Q: What does r2SCAN+rVV10 give for BaTeO3 (space group R3m)?
A: The density is 6.12 g/cm³, the energy above competing phases is 97 meV/atom and the cohesive energy is 4.71 eV/atom.

Q: What does r²SCAN give for Ce2Mn2Cu6Zn9 (space group R-3m)?
A: The calculated band gap is 0.00 eV.

Q: What does r²SCAN give for KNaPtAs2 (space group Cmcm)?
A: The density is 5.49 g/cm³ and the cohesive energy is 3.28 eV/atom.

Task: estimate the r²SCAN result for Ta5Ni2Ge3 (space group C2/m).
Answer: volume 15.5 Å³/atom

Q: What does r²SCAN give for Cs3NbO2(O2)2 (space group P2)?
A: The net moment is 0.00 μB/atom.

Task: estimate the r2SCAN+rVV10 result for K2Lu5Au3O10 (space group R3m).
Answer: calculated band gap 2.86 eV

Task: estimate the r²SCAN result for CsRbSi2 (space group C2/c).
Answer: density 3.04 g/cm³, energy above competing phases 12 meV/atom and cohesive energy 2.83 eV/atom

Q: What does PBEsol give for NdMg5Pt3 (space group Amm2) (remark: 4f levels left out)?
A: The calculated band gap is 0.00 eV.

Task: estimate the PBE result for TaReB (space group Cmcm).
Answer: density 16.66 g/cm³, cohesive energy 7.91 eV/atom and states at Fermi level 0.58 per eV per atom

Q: What does r2SCAN+rVV10 give for MnCrSe2 (space group Pmc21) (remark: the magnetic order is undecided)?
A: The largest atomic moment is 4.22 μB, the magnetisation is 0.12 T, the size of the spin polarisation at Fermi level is 100 % and the lead of parallel spins over the best other order is -26 meV per magnetic atom.

Task: estimate the PBE result for Hf3Ga11 (space group P4/mmm).
Answer: bulk modulus 88 GPa

Q: What does r²SCAN give for CePdGe2 (space group Cmcm)?
A: The shear modulus is 39.7 GPa and the Young's modulus is 104 GPa.

Q: What does r²SCAN give for NiTeO4 (space group I41/a)?
A: The net moment is 0.00 μB/atom.

Task: estimate the PBEsol, harmonic result for BaSc2S4 (space group Cmcm).
Answer: lowest optical phonon at Γ (negative if imaginary) by PBEsol 64 cm⁻¹, highest phonon at Γ without the LO shift by PBEsol 368 cm⁻¹, lowest phonon among the waves that double the cell (negative if imaginary) by PBEsol 38 cm⁻¹, most imaginary phonon (negative, or 0 if there is none) by PBEsol 0 cm⁻¹, top of the phonon spectrum by PBEsol 398 cm⁻¹ and mean phonon frequency by PBEsol 198 cm⁻¹

Task: estimate the HSE06 result for CsHgOBr (space group Pnma).
Answer: calculated band gap 3.58 eV

Task: estimate the r²SCAN result for Na3Co2SiO6 (space group C2/m).
Answer: density 4.39 g/cm³, energy above competing phases 131 meV/atom and cohesive energy 4.74 eV/atom

Task: estimate the r2SCAN+rVV10 result for Mn3Cl8 (space group C2/m).
Answer: volume 22.8 Å³/atom

Task: estimate the a Pourbaix diagram (r2SCAN, with tabulated energies of ions and oxides) result for quadruple perovskite CaCu3Mn4O12 (space group Im-3).
Answer: largest share of its atoms other than O and H that dissolve or leave as gas at pH 14 from 0.6 to 1.5 V 100 %, volume of the solids with oxygen that it turns into where it is least stable at pH 14 from 0.6 to 1.5 V, over its own 0.0 and largest driving force to decompose in water at pH 14 from 0.6 to 1.5 V 0.12 eV per atom

Q: What does r2SCANh give for ZnGeN2 (space group I-42d)?
A: The net moment is 0.00 μB/atom.

Q: What does HSE06 give for LaCrSe3 (space group Pnma)?
A: The calculated band gap is 0.42 eV.

Task: estimate the PBEsol result for NaY2CuSn2 (space group P3m1).
Answer: volume 23.0 Å³/atom

Q: What does r²SCAN give for NaBaAs (space group P4/nmm)?
A: The net moment is 0.00 μB/atom.

Task: estimate the r²SCAN result for Cs8Te3 (space group Pmmm).
Answer: density 3.20 g/cm³, energy above competing phases 35 meV/atom, cohesive energy 2.10 eV/atom and states at Fermi level 0.28 per eV per atom

Q: What does r2SCAN+rVV10 give for NaAgIn2Te4 (space group I-4)?
A: The volume is 35.5 Å³/atom.

Task: estimate the r²SCAN result for KNaSO4 (space group P31c).
Answer: calculated band gap 5.39 eV

Q: What does PBE give for ThOTe (space group P4/nmm)?
A: The calculated band gap is 0.27 eV.
In the lab, ThOTe (P4/nmm) shows an optical gap of 1.45 eV (at an unstated temperature, by optical absorption, on a single crystal).

Task: estimate the PBE0 result for Ca4Zr3Ta2F30 (space group C2/m).
Answer: volume 19.9 Å³/atom

Q: What does r²SCAN give for YNi2Al3 (space group P6/mmm)?
A: The density is 5.07 g/cm³, the energy above competing phases is -7 meV/atom, the cohesive energy is 4.72 eV/atom and the states at Fermi level is 0.36 per eV per atom.

Task: estimate the r²SCAN result for Li3Ni4IrGa2 (space group R-3m).
Answer: energy of formation -0.24 eV/atom

Task: estimate the PBE result for Al2Se3 (space group Cc).
Answer: density 3.70 g/cm³, energy above competing phases 16 meV/atom and cohesive energy 3.79 eV/atom
When Al2Se3 (Cc) is measured, the density is 3.91 g/cm³ (monoclinic). When Al2Se3 (phase not stated) is measured, the cohesive energy is 3.93 eV per atom (heats of formation).

Q: What does r²SCAN give for CaCoIn2 (space group Cmcm)?
A: The net moment is 0.00 μB/atom.

Task: estimate the HSE06 result for RbWSbO6 (space group Ima2).
Answer: calculated band gap 4.41 eV